Simulation summary

We ran sX-LDA on tetragonal CdAs2 (cadmium diarsenide) (space group I4122) and found that its onset of the high-absorption region (α ≥ 10/μm) is 1.843 eV, its reflectance at 589 nm is 43.74 %, its optical constant n at 589 nm is 4.729, its extinction coefficient at 589 nm is 0.897, its optical constant n at 193 nm is 1.241 and its extinction coefficient at 193 nm is 2.242.
We ran PBEsol on pseudobrookite-type Ga2TiO5 and found that its onset of the high-absorption region (α ≥ 10/μm) is 3.476 eV, its reflectance at 589 nm is 16.38 %, its optical constant n at 589 nm is 2.359, its extinction coefficient at 589 nm is 0.000, its optical constant n at 193 nm is 2.308 and its extinction coefficient at 193 nm is 1.463.
When monoclinic Sr2Bi2O7 (space group C2/m) (using the Ba2Bi2O7 cell parameters) is calculated with PBEsol, the onset of the high-absorption region (α ≥ 10/μm) is 1.469 eV, the reflectance at 589 nm is 16.76 %, the optical constant n at 589 nm is 1.928, the extinction coefficient at 589 nm is 0.832, the optical constant n at 193 nm is 1.967 and the extinction coefficient at 193 nm is 0.717.
We ran HSEsol on cubic La3Cu3Sb4 (space group I-43d) (under 6 GPa pressure) and found that its onset of the high-absorption region (α ≥ 10/μm) is 1.357 eV, its reflectance at 589 nm is 54.80 %, its optical constant n at 589 nm is 4.638, its extinction coefficient at 589 nm is 3.043, its optical constant n at 193 nm is 1.440 and its extinction coefficient at 193 nm is 2.502.
We ran r2SCAN on trigonal K2SrPbSi2O7 (space group P3) and found that its onset of the high-absorption region (α ≥ 10/μm) is 4.202 eV, its reflectance at 589 nm is 8.368 %, its optical constant n at 589 nm is 1.814, its extinction coefficient at 589 nm is 0.000, its optical constant n at 193 nm is 1.702 and its extinction coefficient at 193 nm is 0.689.
We ran r2SCAN on monoclinic AgYS2O8 (space group C2/m) and found that its onset of the high-absorption region (α ≥ 10/μm) is 6.349 eV, its reflectance at 589 nm is 6.263 %, its optical constant n at 589 nm is 1.668, its extinction coefficient at 589 nm is 0.000, its optical constant n at 193 nm is 2.053 and its extinction coefficient at 193 nm is 0.174.
We ran optB86b-vdW on trigonal SrPbMgH6 (space group P3m1) and found that its onset of the high-absorption region (α ≥ 10/μm) is 2.874 eV, its reflectance at 589 nm is 26.66 %, its optical constant n at 589 nm is 3.135, its extinction coefficient at 589 nm is 0.004, its optical constant n at 193 nm is 1.509 and its extinction coefficient at 193 nm is 1.703.
We ran HSE06 on tetragonal Mg2CuGaSe4 (space group I-4) (under 2 GPa pressure) and found that its onset of the high-absorption region (α ≥ 10/μm) is 3.457 eV, its reflectance at 589 nm is 17.89 %, its optical constant n at 589 nm is 2.466, its extinction coefficient at 589 nm is 0.000, its optical constant n at 193 nm is 2.619 and its extinction coefficient at 193 nm is 1.218.
When orthorhombic Ag2HgGeS2Te2 (space group Aem2) is calculated with PBE0, the onset of the high-absorption region (α ≥ 10/μm) is 2.518 eV, the reflectance at 589 nm is 28.84 %, the optical constant n at 589 nm is 3.287, the extinction coefficient at 589 nm is 0.314, the optical constant n at 193 nm is 2.272 and the extinction coefficient at 193 nm is 1.553.
We ran r2SCANh on 4H-germanium (space group P63/mmc) and found that its onset of the high-absorption region (α ≥ 10/μm) is 2.182 eV, its reflectance at 589 nm is 41.24 %, its optical constant n at 589 nm is 4.556, its extinction coefficient at 589 nm is 0.383, its optical constant n at 193 nm is 1.302 and its extinction coefficient at 193 nm is 2.976. In the lab, Ge (Fd-3m) shows a refractive index of 4.0034 (at 9720 nm, 300 K).
When monoclinic Ga4TiO8 (space group C2/m) (under +1.5% shear between [001] and [010]) is calculated with PBEsol, the onset of the high-absorption region (α ≥ 10/μm) is 3.589 eV, the reflectance at 589 nm is 15.13 %, the optical constant n at 589 nm is 2.273, the extinction coefficient at 589 nm is 0.000, the optical constant n at 193 nm is 2.139 and the extinction coefficient at 193 nm is 0.741.
When orthorhombic BeCu2GeS4 (space group Ama2) is calculated with PBEsol (remark: doubtful: it relaxed to a cell whose proportions differ from the given one's by over 8%), the onset of the high-absorption region (α ≥ 10/μm) is 1.434 eV, the reflectance at 589 nm is 28.96 %, the optical constant n at 589 nm is 3.201, the extinction coefficient at 589 nm is 0.613, the optical constant n at 193 nm is 2.592 and the extinction coefficient at 193 nm is 1.769.
We ran PBEsol on tetragonal SrPbZn2Cl8 (space group I-4) and found that its onset of the high-absorption region (α ≥ 10/μm) is 4.339 eV, its reflectance at 589 nm is 12.85 %, its optical constant n at 589 nm is 2.117, its extinction coefficient at 589 nm is 0.000, its optical constant n at 193 nm is 1.838 and its extinction coefficient at 193 nm is 0.790.
When monoclinic Lu2NbVO8 (space group C2) (under 4.5 GPa pressure) is calculated with CAM-B3LYP, the onset of the high-absorption region (α ≥ 10/μm) is 7.556 eV, the reflectance at 589 nm is 11.70 %, the optical constant n at 589 nm is 2.040, the extinction coefficient at 589 nm is 0.000, the optical constant n at 193 nm is 2.360 and the extinction coefficient at 193 nm is 0.000.
We ran PBEsol on orthorhombic Ca2PN3 (space group Cmce) and found that its onset of the high-absorption region (α ≥ 10/μm) is 3.460 eV, its reflectance at 589 nm is 18.07 %, its optical constant n at 589 nm is 2.479, its extinction coefficient at 589 nm is 0.000, its optical constant n at 193 nm is 2.490 and its extinction coefficient at 193 nm is 1.212.
We ran PBEsol on orthorhombic caesium lead bromide (uniaxially strained by -2.4% along [010]) and found that its onset of the high-absorption region (α ≥ 10/μm) is 3.674 eV, its reflectance at 589 nm is 15.72 %, its optical constant n at 589 nm is 2.314, its extinction coefficient at 589 nm is 0.000, its optical constant n at 193 nm is 1.134 and its extinction coefficient at 193 nm is 0.896.
We ran HSE06 on BeCaO2 (space group I-42d) (+1.5% biaxial strain in the (001) plane) and found that its onset of the high-absorption region (α ≥ 10/μm) is 7.388 eV, its reflectance at 589 nm is 7.880 %, its optical constant n at 589 nm is 1.780, its extinction coefficient at 589 nm is 0.000, its optical constant n at 193 nm is 2.084 and its extinction coefficient at 193 nm is 0.000.
When Ti4Rh4AsP3 (space group P-43m) is calculated with SOGGA, the onset of the high-absorption region (α ≥ 10/μm) is 2.063 eV, the reflectance at 589 nm is 54.87 %, the optical constant n at 589 nm is 6.643, the extinction coefficient at 589 nm is 0.675, the optical constant n at 193 nm is 1.803 and the extinction coefficient at 193 nm is 2.489.
We ran HSE06 on monoclinic CuNbO3 (space group P21/c) ((001) biaxial strain, ε = -1%) and found that its onset of the high-absorption region (α ≥ 10/μm) is 2.376 eV, its reflectance at 589 nm is 27.94 %, its optical constant n at 589 nm is 3.240, its extinction coefficient at 589 nm is 0.076, its optical constant n at 193 nm is 2.635 and its extinction coefficient at 193 nm is 1.087.
When rhombohedral ordered Ga0.2Al0.8P0.8As0.2 (space group R3m) (under +2.4% shear between [0001] and [11-20]) is calculated with HSE06, the onset of the high-absorption region (α ≥ 10/μm) is 3.885 eV, the reflectance at 589 nm is 24.37 %, the optical constant n at 589 nm is 2.950, the extinction coefficient at 589 nm is 0.000, the optical constant n at 193 nm is 2.367 and the extinction coefficient at 193 nm is 3.031.
We ran PBEsol on hexagonal BaF2 (barium difluoride) (space group P63/mmc) (under 16 GPa pressure) and found that its onset of the high-absorption region (α ≥ 10/μm) is 7.370 eV, its reflectance at 589 nm is 8.053 %, its optical constant n at 589 nm is 1.792, its extinction coefficient at 589 nm is 0.000, its optical constant n at 193 nm is 2.047 and its extinction coefficient at 193 nm is 0.001. As measured, BaF2 (Fm-3m) at ambient pressure has a refractive index of 1.47 (transparent region).
When monoclinic Cu2SiSe3 (space group Cc) is calculated with PBEsol (remark: doubtful: it relaxed to a cell whose proportions differ from the given one's by over 8%), the onset of the high-absorption region (α ≥ 10/μm) is 1.229 eV, the reflectance at 589 nm is 34.50 %, the optical constant n at 589 nm is 3.521, the extinction coefficient at 589 nm is 1.030, the optical constant n at 193 nm is 2.091 and the extinction coefficient at 193 nm is 2.115.
When tetragonal ordered CdS0.8Se0.2 (space group I4/m) (uniaxial [001] strain of +2%, laterally clamped) is calculated with mBJ, the onset of the high-absorption region (α ≥ 10/μm) is 3.310 eV, the reflectance at 589 nm is 21.66 %, the optical constant n at 589 nm is 2.741, the extinction coefficient at 589 nm is 0.002, the optical constant n at 193 nm is 1.754 and the extinction coefficient at 193 nm is 1.733.
When monoclinic InNbO4 (indium orthoniobate) (space group P2/c) (uniaxial [010] strain of +1.5%, laterally clamped) is calculated with GW (G₀W₀@HSE06), the onset of the high-absorption region (α ≥ 10/μm) is 5.548 eV, the reflectance at 589 nm is 12.86 %, the optical constant n at 589 nm is 2.118, the extinction coefficient at 589 nm is 0.000, the optical constant n at 193 nm is 3.057 and the extinction coefficient at 193 nm is 1.247.
When skippenite (Bi2Se2Te) (space group R-3m) (uniaxially strained by +1.2% along [0001]) is calculated with r2SCAN+D3(BJ), the onset of the high-absorption region (α ≥ 10/μm) is 1.504 eV, the reflectance at 589 nm is 57.71 %, the optical constant n at 589 nm is 6.036, the extinction coefficient at 589 nm is 2.755, the optical constant n at 193 nm is 1.035 and the extinction coefficient at 193 nm is 1.486.
We ran HSE06 on InTeO3H (space group P-1) and found that its onset of the high-absorption region (α ≥ 10/μm) is 4.228 eV, its reflectance at 589 nm is 12.61 %, its optical constant n at 589 nm is 2.101, its extinction coefficient at 589 nm is 0.000, its optical constant n at 193 nm is 2.272 and its extinction coefficient at 193 nm is 1.050.
We ran GAM on orthorhombic ordered Zn0.5Cd0.5S0.5Se0.25Te0.25 (space group Aem2) and found that its onset of the high-absorption region (α ≥ 10/μm) is 2.532 eV, its reflectance at 589 nm is 23.68 %, its optical constant n at 589 nm is 2.867, its extinction coefficient at 589 nm is 0.270, its optical constant n at 193 nm is 1.861 and its extinction coefficient at 193 nm is 1.672.
We ran HSE06 on trigonal MgO (magnesium monoxide) (space group P3m1) and found that its onset of the high-absorption region (α ≥ 10/μm) is 5.686 eV, its reflectance at 589 nm is 5.672 %, its optical constant n at 589 nm is 1.625, its extinction coefficient at 589 nm is 0.000, its optical constant n at 193 nm is 1.857 and its extinction coefficient at 193 nm is 0.250. As measured, MgO (periclase, Fm-3m) has a refractive index of 1.73 (single crystal, visible).
We ran LDA on trigonal Y2Se3 (diyttrium triselenide) (space group P-3m1) (under +1.5% shear between [1-100] and [0001]) and found that its onset of the high-absorption region (α ≥ 10/μm) is 2.121 eV, its reflectance at 589 nm is 34.35 %, its optical constant n at 589 nm is 3.773, its extinction coefficient at 589 nm is 0.453, its optical constant n at 193 nm is 1.559 and its extinction coefficient at 193 nm is 2.209.
We ran r2SCAN on tetragonal ordered Hg0.2Mg0.8S (space group I-4) and found that its onset of the high-absorption region (α ≥ 10/μm) is 3.563 eV, its reflectance at 589 nm is 15.44 %, its optical constant n at 589 nm is 2.294, its extinction coefficient at 589 nm is 0.000, its optical constant n at 193 nm is 2.748 and its extinction coefficient at 193 nm is 1.457.
We ran SCAN0 on orthorhombic PbHgSe2 (space group Pmc21) and found that its onset of the high-absorption region (α ≥ 10/μm) is 2.781 eV, its reflectance at 589 nm is 24.29 %, its optical constant n at 589 nm is 2.943, its extinction coefficient at 589 nm is 0.000, its optical constant n at 193 nm is 1.485 and its extinction coefficient at 193 nm is 1.837.
When cubic Ti4Rh4Bi3As (space group P-43m) is calculated with r2SCAN, the onset of the high-absorption region (α ≥ 10/μm) is 1.676 eV, the reflectance at 589 nm is 60.08 %, the optical constant n at 589 nm is 6.159, the extinction coefficient at 589 nm is 3.234 and the extinction coefficient at 193 nm is 2.198.